{"formula": "MnPbAs2", "sg": "R3m, #160", "case": "at 4 gigapascals", "xc": "GGA-PBE", "calculated band gap [eV]": 0.00}
{"formula": "Ta", "sg": "Im-3m", "case": "-1% biaxial strain in the (001) plane", "xc": "GGA-PBE", "calculated band gap [eV]": 0.00, "experimental value": "unstrained Ta (Im-3m): band gap 0 eV (a metal, no gap)"}
{"formula": "YTaO4 (yttrium orthotantalate)", "sg": "P-4m2, #115", "xc": "GW (G₀W₀@PBE)", "calculated band gap [eV]": 3.66, "experimental value": "YTaO4 (phase not stated): optical gap 5.1 eV (undoped, absorption and luminescence spectra)"}
{"formula": "ZrWC2", "sg": "Pmm2", "case": "-2% uniaxial strain along [001]", "xc": "GGA-PBE", "calculated band gap [eV]": 0.00}
{"formula": "Bi2SeTe2", "case": "2D form, in-plane uniaxial ε = +2%, ⊥ shortest lattice translation", "xc": "GGA-PBEsol", "calculated band gap [eV]": 0.86}
{"formula": "MnCr2O4 (manganese(II) chromite)", "sg": "I4_1md, #109", "case": "+3% biaxial strain in (100), no Poisson relaxation", "xc": "HSEsol", "calculated band gap [eV]": 3.81, "experimental value": "unstrained MnCr2O4 (Fd-3m): band gap 2.5 eV (single crystal, 10 K, optical conductivity onset from reflectivity)"}
{"formula": "ordered Mg2Sn0.5Si0.5O4", "sg": "P2/m, #10", "xc": "HSE06@PBE", "calculated band gap [eV]": 5.06}
{"formula": "ordered InSe0.5S0.5", "sg": "P-3m1, #164", "case": "-4.5% biaxial strain in (0001), no Poisson relaxation", "xc": "LDA", "calculated band gap [eV]": 0.93}
{"formula": "PtHfS4", "sg": "P2/m, #10", "case": "uniaxial strain ∥ [001]: -3%", "xc": "LDA", "calculated band gap [eV]": 0.43}
{"formula": "InGa2N3", "sg": "I4/mmm, #139", "xc": "RPBE", "calculated band gap [eV]": 0.27}
{"formula": "ordered InP0.75Sb0.25", "sg": "Amm2, #38", "xc": "HSE", "remark": "doubtful: the step to a band edge, which was taken from another method's bands, may not hold here", "calculated band gap [eV]": 0.00}
{"formula": "GePb2O6", "sg": "C2, #5", "xc": "GW (G₀W₀@PBE)", "calculated band gap [eV]": 0.68}
{"formula": "GeSi4C", "sg": "Cm", "xc": "MS2", "calculated band gap [eV]": 0.00}
{"formula": "TlMo6Se8", "sg": "R-3, #148", "xc": "SCAN", "calculated band gap [eV]": 0.00, "experimental value": "band gap 0 eV (Chevrel, PbMo6S8 type, a metal, no gap)"}
{"formula": "wurtzite CdTe", "sg": "P63mc", "xc": "r2SCAN0", "calculated band gap [eV]": 2.62, "experimental value": "CdTe (P63mc): band gap 1.47 eV (film, UV-Vis absorption)"}
{"formula": "NaAgCl2", "sg": "Amm2", "xc": "GGA-PBEsol", "calculated band gap [eV]": 1.52}
{"formula": "Ti2LuRbO6", "sg": "Amm2, #38", "xc": "GGA-PBEsol", "calculated band gap [eV]": 2.43}
{"formula": "WMo2C3", "sg": "P-6m2", "case": "+2% uniaxial strain along [1-100], other dimensions held", "xc": "optB88-vdW", "calculated band gap [eV]": 0.00}
{"formula": "ferroselite (iron diselenide)", "case": "under uniaxial strain of +3% in the [001] direction, other dimensions fixed", "xc": "GW (G₀W₀@PBE)", "remark": "doubtful", "calculated band gap [eV]": 0.48, "experimental value": "unstrained FeSe2 (orthorhombic, Pnnm): band gap 1.0 eV"}
{"formula": "ordered In0.5Sc0.5N", "sg": "P4/mmm, #123", "xc": "HSE03", "calculated band gap [eV]": 1.47}
{"formula": "AuC6", "sg": "P6/mmm, #191", "case": "at 9 gigapascals", "xc": "GGA-PBE", "calculated band gap [eV]": 0.00}
{"formula": "VTi2HfO8", "sg": "P2, #3", "xc": "LDA", "calculated band gap [eV]": 0.00}
{"formula": "Sc2Te3", "case": "sheet", "xc": "GGA-PBE", "calculated band gap [eV]": 0.44}
{"formula": "FePt3", "sg": "P4/mmm", "case": "+2.25% biaxial strain in the (001) plane, other dimensions held", "xc": "GGA-PBE", "calculated band gap [eV]": 0.00}